Simulation summary

hexavanadium tridecaoxide [#12], -0.5% isotropic strain within the (001) plane by CHGNet 0.3.0 (machine-learned potential) => mean atomic volume 12.1 Å³/atom [lab value: unstrained V6O13 (C2/m): volume 11.49 Å³/atom (diffraction)]